First-principles data

r²SCAN+D3(BJ)-ATM predicts that C10H6Cl2N2S2 (space group P-1) has a volume of 12.5 Å^3/atom. Experimentally, it has a volume of 12.72 Å³/atom (153 K, diffraction). EAM (force field) gives tetragonal CoPt2Ni5 (space group I4/mmm) (under uniaxial strain of +0.75% in the [001] direction) a volume of 11.7 Å^3/atom. r2SCAN gives cubic Zr12In2BiPb (space group Fm-3) a volume of 22.8 Å^3/atom. r2SCAN gives LaN2 (space group Fm-3m) a volume of 16.5 Å^3/atom. r2SCAN predicts that trigonal Sn7Si2C3 (space group P3m1) has a volume of 21.5 Å^3/atom. LDA gives tetragonal Ti2Cr (space group I4/mmm) (-3% (001) biaxial strain) a volume of 13.7 Å^3/atom. MACE-MPA-0 (machine-learned potential) predicts that Ti2SiMoC4 (space group P3m1) has a volume of 12.4 Å^3/atom. MS0 predicts that Co2AlSi2 (space group P-3m1) has a volume of 12.0 Å^3/atom. PBEsol predicts that Sc3NiZn2 (space group P-3m1) has a volume of 17.0 Å^3/atom. rev-vdW-DF2 predicts that Zr2SnTiTe8 (space group C2/m) (+1.5% biaxial strain in the (001) plane) has a volume of 31.5 Å^3/atom. LDA gives rhombohedral TaS2 (space group R-3m) a volume of 18.1 Å^3/atom. In the lab, TaS2 (Fmm2) shows a volume of 35.06 Å³/atom (diffraction). PBEsol predicts that monoclinic Ca4SiGe3 (space group Cm) has a volume of 23.7 Å^3/atom. rev-vdW-DF2 predicts that trigonal ZrSnPtS6 (space group P3m1) has a volume of 21.2 Å^3/atom. MACE-MPA-0 (machine-learned potential) predicts that trigonal BaZrPd2Sb2 (space group P-3m1) has a volume of 25.2 Å^3/atom. optB88-vdW gives triclinic CsHg (space group P-1) a volume of 49.2 Å^3/atom. r2SCAN predicts that Fr3CuAg2As2 (space group C2/m) has a volume of 34.0 Å^3/atom.